First-principles data

formula	space group	case	method	remark	volume per atom [Å³/atom]	experiment
rhombohedral RuCo3Si8	R-3m, No. 166	at 2.5 GPa	DFT (r2SCAN)	-	12.9	-
In3AlSb4	Pm	+1% uniaxial strain along [100]	SevenNet-l3i5 (machine-learned potential)	-	35.0	-
monoclinic Ag3Cu3Sn2	Pm, No. 6	+2% [001] uniaxial strain	DFT (PBE)	-	17.4	-
orthorhombic ordered GeZr0.5Hf0.5O3	Pmm2, No. 25	-	DFT (r2SCAN)	-	13.9	-
delafossite CuRhO2	R-3m, No. 166	-	DFT (PBEsol)	-	11.5	volume 11.71 Å³/atom (diffraction)
rutile VO2	P42/mnm	-1% uniaxial strain along [001]	DFT (LDA)	doubtful	9.4	unstrained VO2 (P42/mnm): volume 9.77 Å³/atom (diffraction)
orthorhombic TiSi2O6	C222, No. 21	-	DFT (PBEsol)	-	15.7	-
monoclinic manganese phosphorus trisulfide	C2/m, No. 12	biaxially strained by +1.6% in the (001) plane	rev-vdW-DF2	-	20.4	-
orthorhombic AlB3N3P	Imm2, No. 44	-	GFN1-xTB (tight binding)	-	11.1	-
Rb	I41/amd	-	DFT (PBE)	-	95.7	Rb (Im-3m): volume 88.23 Å³/atom (77 K, diffraction)
monoclinic RuNi3Ge3Si	Pm, No. 6	biaxially strained by -2.4% in the (001) plane	DFT (PBE)	-	13.4	-
tetragonal ReMoO6	P4/nmm, No. 129	-	DFT (PBE)	-	13.8	-